Q: What does GGA-PBE give for Mn9BaAs5 in P6_3/mmc, hexagonal?
A: The mean atomic volume is 15.9 Å^3/atom.

Q: What does PBE+D3(BJ) give for Ga7InTe3Se5 in P3m1, trigonal?
A: The mean atomic volume is 27.2 Å^3/atom.

Q: What does MACE-MPA-0 (machine-learned potential) give for PbZrO3 in I4/m?
A: The mean atomic volume is 18.2 Å^3/atom.
Experiment gives PbZrO3 (Pbam) a volume of 14.25 Å³/atom (300 K, diffraction).

Task: estimate the MACE-MPA-0 (machine-learned potential) result for Hf2SrBaO6 in Fm-3m, cubic.
Answer: mean atomic volume 14.5 Å^3/atom

Task: estimate the rev-vdW-DF2 result for PbGeO2 in Cm.
Answer: mean atomic volume 17.6 Å^3/atom

Task: estimate the GGA-PBEsol result for Ca2ZrTiO6 in Pmm2.
Answer: mean atomic volume 13.0 Å^3/atom

Q: What does SevenNet-l3i5 (machine-learned potential) give for CsSrWNbO6 in F-43m?
A: The mean atomic volume is 14.1 Å^3/atom.

Q: What does GGA-PBE give for Ba3ZrTi2O9 in Pmm2 (at 4 GPa)?
A: The mean atomic volume is 13.6 Å^3/atom.